First-principles data

HSE06 gives RbCaSbCl6 [P312, trigonal] a density of 2.445 g/cc, an avg. NN distance rNN of 2.747 Å, a unit-cell parameter a of 7.085 Å, a length of lattice vector c of 7.187 Å and an avg. NN distance at the Cl site (2 neighbors) of 2.705 Å.
r2SCAN predicts that Cs3RbK2As2 [P3m1] has a ΔHf of -0.44 eV per atom.
PBEsol gives Co5GaC2 [Immm, orthorhombic] (under biaxial strain of -0.5% in the (001) plane) a volume per atom of 9.3 A^3/atom.
vdW-DF2 gives PtPd3Ni2Si3 [Amm2, orthorhombic] (+1.5% biaxial strain parallel to (001), zero out-of-plane strain) a calculated band-gap energy of 0.00 eV.
HSE06 gives Ca3GeO [Imma, orthorhombic] a calculated minimum direct energy gap of 0.618 eV. Measurements on it find an optical gap of 0.8 eV (from a Tauc plot for a direct gap, at room temperature, by diffuse reflectance, on a pressed powder).
HSEsol predicts that CrAs2Se6 [R3, rhombohedral] (+2.4% biaxial strain parallel to (0001), zero out-of-plane strain) has a calculated band-gap energy of 0.00 eV.
r2SCAN gives Ta3Cu [Cmmm, orthorhombic] (under 8 GPa) a unit-cell parameter a of 3.437 Å, a unit cell dimension b of 4.270 Å, a length of lattice vector c of 8.648 Å, a density of 15.87 g/cc, an avg. NN distance rNN of 2.662 Å and an avg. NN distance at the Cu site (14 neighbors) of 2.863 Å.
r2SCAN gives Cs2BaF4 [I4/mmm, tetragonal] a density of 4.188 g/cc, an avg. NN distance rNN of 2.599 Å, a unit-cell parameter a of 5.030 Å, a length of lattice vector c of 15.01 Å and an avg. NN distance at the Ba site (6 neighbors) of 2.525 Å.